DFT results

## La₃Zn₂Hg₄ (space group C2/m), using the La₃Zn₂In₄ cell parameters
vdW-DF2 results
theoretical band gap: 0.00 eV

## SnH₃Cl (space group Cmc2₁)
HSE12 results
theoretical band gap: 6.09 eV

## ScYAl₂O₆ (space group P-3m1)
LAK results
formation energy: -3.57 eV/atom

## TiCuNiGa (space group F-43m)
r2SCAN meta-GGA results
bulk modulus: 168 GPa

## Fe₅Ir (space group Amm2)
SevenNet-0 (machine-learned potential) results
remark: doubtful: it relaxed to a cell whose proportions differ from the given one's by over 8%; without LO-TO splitting
highest zone-center phonon: 291 cm-1

## CuSbSn (space group R-3m)
DFT (PBEsol) results
formation energy: 0.05 eV/atom

## bunsenite (NiO), biaxially strained by +1.6% in the (001) plane, cell otherwise fixed
rigid-ion Morse (force field) results
remark: not the ground state; without LO-TO splitting
highest zone-center phonon: 359 cm-1
experimental value: NiO (Fm-3m): highest zone-centre phonon = 399 cm⁻¹ (at room temperature, by infrared reflectivity, on a single crystal)

## La₂YSbAs (space group Pmc2₁), using the La₂YSbP cell parameters
r2SCAN meta-GGA results
density of states within about 0.2 eV of the Fermi level: 0.906 states/eV per atom